Calculated properties

HfZrTaN3 (P21/m, no. 11) / DFT (PBEsol) / density of states within about 0.4 eV of the Fermi level: 0.347 states/eV per atom
rock-salt BeO / PBE+D3 (remark: doubtful: it includes the strain energy of another functional's geometry) / energy relative to the P42/mnm structure: 272.0 meV/atom
vacancy-ordered double perovskite Rb2SnCl6 (Fm-3m, no. 225) / r2SCAN meta-GGA / volume: 29 Å³ per atom [measured: volume = 28.94 Å³/atom (diffraction)]
Si8C7Ge (Pm, no. 6) / PET-OMAD-S (machine-learned potential) / shear modulus (Hill average): 141.2 GPa / Young's modulus (Hill average): 337.4 GPa / Poisson's ratio (Hill average): 0.195 / Vickers hardness (empirical estimate): 21.32 GPa / longitudinal speed of sound in a polycrystal: 10.35 km/s / transverse speed of sound in a polycrystal: 6.372 km/s
ordered PtGe0.5Si0.5 (P4/mmm, no. 123) / MACE-MPA-0 (machine-learned potential) / volume: 16 Å³ per atom
HfTi5N6 (P-31m, no. 162) / MACE-MPA-0 (machine-learned potential) / bulk modulus: 270 GPa
CaSi2 (P4132, no. 213) / DFT (PBEsol) / longitudinal speed of sound in a polycrystal: 6.063 km/s / transverse speed of sound in a polycrystal: 2.774 km/s / elastic Debye temperature: 337.1 K
MnCoPd (P3m1, no. 156) / DFT-LDA / net magnetic moment: 1.8 μB per atom
AlBP2 (Pmm2, no. 25) / optB86b-vdW / hole mass (harmonic mean over directions): 0.522 m_e
ordered Zn2Sn0.5Si0.5O4 (I-4, no. 82) / SevenNet-l3i5+D3(BJ) (machine-learned potential) / lowest optical phonon at the zone centre (negative if imaginary): 77.03 cm⁻¹
ordered ZnGe0.5Si0.5N2 (P21, no. 4) / r2SCAN meta-GGA / calculated smallest direct gap: 3.178 eV
Ti3Co3Ge2Si (P-6), +2% biaxial strain in the (0001) plane / revPBE / density of states within about 0.2 eV of the Fermi level: 0.917 states/eV per atom
ordered WSe1.5Te0.5 (Pmn21, no. 31) / GW (G0W0 from PBEsol) / calculated smallest direct gap: 1.117 eV
ordered Sn0.5Si0.5O2 (P-6m2, no. 187), fixed GeSiO4 cell / r2SCAN meta-GGA (remark: doubtful) / hole mass (harmonic mean over directions): 6.577 m_e
LaPO4 (P6222, no. 180) / DFT (PBEsol) / density: 4.040 g/cm³ / mean distance to the nearest neighbour: 1.698 Å / lattice constant a: 7.201 Å / lattice constant c: 6.421 Å / mean distance from the La site to its 8 nearest neighbours: 2.510 Å [measured: a = 7.1, c = 6.48 Å (hexagonal); LaPO4 (monazite, P21/c): density = 5.08 g/cm³ (calculated from cell)]
wurtzite AlP (P63mc, no. 186), [1-100] axis strained by +3%, remaining dimensions unchanged / DFT (PBEsol) / energy relative to the unstrained cell: 8.373 meV/atom / uniaxial stress, positive in tension: 4.232 GPa
infinite-layer CaCuO2 / r2SCAN meta-GGA / density of states within about 0.2 eV of the Fermi level: 0.174 states/eV per atom / mean Fermi velocity: 6.798 10⁵ m/s
Ce2SbO2 (I4/mmm, no. 139) / revPBE / net magnetic moment: 0.2 μB per atom
KScNiF6 (Imma) / r2SCAN meta-GGA / calculated gap between filled and empty bands at the mesh's k-points, which can be wider than the band gap (0 if under 0.1 eV): 3.22 eV
VCoSi (F-43m, no. 216), [001] axis strained by +3%, remaining dimensions unchanged / DFT (PBE) (remark: without LO-TO splitting) / highest zone-center phonon frequency: 346 cm⁻¹
ordered ScIn0.5Ga0.5O3 (Cm, no. 8), (001) biaxial strain, ε = +2.4% / mBJ / hole mass (harmonic mean over directions): 3.040 m_e
MgS (P3m1), +1% biaxial strain in the (0001) plane / DFT (PBE) / lowest optical phonon at the zone centre (negative if imaginary): 36.59 cm⁻¹ / mean electronic relative permittivity: 4.040 / long-wavelength refractive index (mean over directions): 2.010 / birefringence (extraordinary less ordinary index): 0.002 [measured: unstrained MgS (halite type, Fm-3m): refractive index = 2.272 (at 589 nm); unstrained MgS (rock-salt, Fm-3m): electronic permittivity = 5.11]
Cs3BrI2 (P4/mmm) / DFT (PBEsol) / formation energy: -1.8 eV per atom
antiperovskite CdCNi3 (Pm-3m, no. 221) / DFT (PBE) / bulk modulus: 185 GPa